First-principles data

AM05 predicts that wurtzite beryllium telluride in P63mc, no. 186 (remark: without LO-TO splitting) has a maximum zone-center phonon frequency (no LO-TO splitting) of 528 cm-1. In experiments on BeTe (F-43m), the highest zone-centre phonon is 461 cm⁻¹ (film, Raman scattering).
SevenNet-0 (machine-learned potential) gives BaInBO3F2 in P-62c (remark: without LO-TO splitting) a maximum zone-center phonon frequency (no LO-TO splitting) of 1235 cm-1.
MACE-MPA-0 (machine-learned potential) predicts that monoclinic PtPdRu2Si4 in Pm, no. 6 (remark: without LO-TO splitting) has a maximum zone-center phonon frequency (no LO-TO splitting) of 375 cm-1.
DFT (PBEsol) predicts that trigonal Pb4AlGa3Si4H4 in P3m1, no. 156 (remark: without LO-TO splitting) has a maximum zone-center phonon frequency (no LO-TO splitting) of 1214 cm-1.
vdW-DF-C09 predicts that cubic Cu2AgIn in F-43m, no. 216 (remark: without LO-TO splitting) has a maximum zone-center phonon frequency (no LO-TO splitting) of 192 cm-1.
SevenNet-l3i5 (machine-learned potential) gives ZrVTi2Si4 in Pmm2 (remark: doubtful: it relaxed to a cell whose proportions differ from the given one's by over 8%; without LO-TO splitting) a maximum zone-center phonon frequency (no LO-TO splitting) of 405 cm-1.
rev-vdW-DF2 predicts that α-molybdenum ditelluride (at 1 GPa) (remark: without LO-TO splitting) has a maximum zone-center phonon frequency (no LO-TO splitting) of 287 cm-1. As measured, MoTe2 (P63/mmc) at ambient pressure has a highest zone-centre phonon of 290 cm⁻¹ (micro-Raman).
MACE-MPA-0 (machine-learned potential) gives tetragonal Zn2Cd2O3S in P4/mmm, no. 123 (remark: without LO-TO splitting) a maximum zone-center phonon frequency (no LO-TO splitting) of 546 cm-1.